With optB88-vdW, we obtain for NaAlSe2 in I4/mcm a volume of 23.4 Å3/atom. Experiment gives NaAlSe2 (C2/c) a volume of 24.88 Å³/atom (diffraction). Calculations on CdZn2SeTe2 in P2 (ε_[010] = +2.4%, uniaxial) with LDA yield a volume of 24.8 Å3/atom.